Computed values

Crystal & Symmetry & Case & Method & Remark & Result & lab value \\
\hline
MgCu2SiS2Se2 & C2 & - & DFT-PBEsol & doubtful & ⟨ε$_{∞}$⟩ 7.654; orientationally averaged refractive index in the long-wavelength limit 2.767 & - \\
PbHfSe3 & Pm-3m & - & HLE16 & doubtful & ⟨ε$_{∞}$⟩ 13.53; orientationally averaged refractive index in the long-wavelength limit 3.678 & - \\
BeHg$_{3}$S$_{4}$ & P-43m & - & AK13 & - & ⟨ε$_{∞}$⟩ 6.669; orientationally averaged refractive index in the long-wavelength limit 2.582; birefringence (n$_{e}$ − n$_{o}$) 0.000 & - \\
alpha-lithium nitride & - & (0001)-plane biaxial strain: +2%, cell clamped out of plane & DFT-PBEsol & doubtful & ⟨ε$_{∞}$⟩ 5.953; orientationally averaged refractive index in the long-wavelength limit 2.440 & unstrained Li3N (P6/mmm): refractive index = 2.12 (at 589 nm, only one index listed) \\
KAcFeH6 & P3m1 & - & DFT-PBEsol & doubtful & ⟨ε$_{∞}$⟩ 6.641; orientationally averaged refractive index in the long-wavelength limit 2.577 & - \\
YCuSe$_{2}$ & C2/m & - & DFT-PBEsol & doubtful & ⟨ε$_{∞}$⟩ 10.15; orientationally averaged refractive index in the long-wavelength limit 3.186 & - \\
sodium bismuth sulfide & R-3m & initialized in the R-3m phase & DFT-PBEsol & - & ⟨ε$_{∞}$⟩ 8.643; orientationally averaged refractive index in the long-wavelength limit 2.940 & - \\
Ca$_{2}$BiI & R-3m & - & DFT-PBEsol & doubtful & ⟨ε$_{∞}$⟩ 7.904; orientationally averaged refractive index in the long-wavelength limit 2.811 & - \\
Al$_{4}$P$_{3}$Bi & I-42m & - & SOGGA11 & doubtful & ⟨ε$_{∞}$⟩ 11.13; orientationally averaged refractive index in the long-wavelength limit 3.336 & - \\
FrK$_{2}$Ag$_{3}$Sb$_{2}$ & R-3m & - & DFT-PBEsol & doubtful & ⟨ε$_{∞}$⟩ 9.245; orientationally averaged refractive index in the long-wavelength limit 3.041 & - \\
SrTiV$_{2}$O$_{8}$ & C2/m & - & AK13 & - & ⟨ε$_{∞}$⟩ 4.073; orientationally averaged refractive index in the long-wavelength limit 2.018 & - \\
K2S3 & Cmc21 & +2.4% uniaxial strain along [100] & DFT-PBEsol & doubtful & ⟨ε$_{∞}$⟩ 4.305; orientationally averaged refractive index in the long-wavelength limit 2.075 & - \\
barium titanium selenide & P3m1 & shear strain of +1.5% between the [0001] and [11-20] directions & DFT-PBEsol & doubtful & ⟨ε$_{∞}$⟩ 15.69; orientationally averaged refractive index in the long-wavelength limit 3.961 & unstrained BaTiSe3 (P31c): refractive index = 4.1 (along c, polarised FTIR with ellipsometry) \\
ordered CdBeS$_{0.5}$Se$_{1.5}$ & P3m1 & - & DFT-PBEsol & doubtful & ⟨ε$_{∞}$⟩ 6.709; orientationally averaged refractive index in the long-wavelength limit 2.590 & - \\
Ga$_{2}$AlAs$_{2}$P & Imm2 & - & DFT-PBEsol & doubtful & ⟨ε$_{∞}$⟩ 11.38; orientationally averaged refractive index in the long-wavelength limit 3.373 & - \\
Sc2AlN3 & Cmc21 & - & DFT-PBEsol & doubtful & ⟨ε$_{∞}$⟩ 6.852; orientationally averaged refractive index in the long-wavelength limit 2.618 & - \\
In4GaP5 & I-4 & - & DFT-PBEsol & doubtful & ⟨ε$_{∞}$⟩ 11.35; orientationally averaged refractive index in the long-wavelength limit 3.369 & - \\
CH$_{3}$N$_{3}$O$_{2}$Se & P-1 & - & SG4 & - & ⟨ε$_{∞}$⟩ 2.776; orientationally averaged refractive index in the long-wavelength limit 1.666 & - \\
Bi2InSe4Cl & C2/m & - & DFT-PBEsol & doubtful & ⟨ε$_{∞}$⟩ 13.98; orientationally averaged refractive index in the long-wavelength limit 3.739 & - \\
potassium hexafluoroantimonate(V) & Fm-3m & +1% [001] uniaxial strain & DFT-PBEsol & - & ⟨ε$_{∞}$⟩ 1.658; orientationally averaged refractive index in the long-wavelength limit 1.288; birefringence (n$_{e}$ − n$_{o}$) -0.002 & - \\
CsNa2Cl3 & P-3m1 & - & AK13 & - & ⟨ε$_{∞}$⟩ 2.173; orientationally averaged refractive index in the long-wavelength limit 1.474; birefringence (n$_{e}$ − n$_{o}$) 0.019 & - \\
Rb$_{2}$NaTa$_{3}$O$_{9}$ & P-3m1 & - & DFT-PBEsol & - & ⟨ε$_{∞}$⟩ 5.632; orientationally averaged refractive index in the long-wavelength limit 2.373; birefringence (n$_{e}$ − n$_{o}$) -0.004 & - \\
LiTaPtZn & F-43m & - & DFT-PBEsol & doubtful & ⟨ε$_{∞}$⟩ 21.64; orientationally averaged refractive index in the long-wavelength limit 4.652 & - \\
Al2SSeTe & P1 & P1 order with 62% unlike pairs & DFT-PBEsol & doubtful: it relaxed to a cell whose proportions differ from the given one's by over 8% & ⟨ε$_{∞}$⟩ 6.614; lowest photon energy hν with α ≥ 10 μm⁻¹ 2.921 eV; spectral reflectance at 589 nm 25.75 %; refractive index n (λ = 589 nm) 3.060; optical constant k at λ = 589 nm 0.047; refractive index n (λ = 193 nm) 1.875 & - \\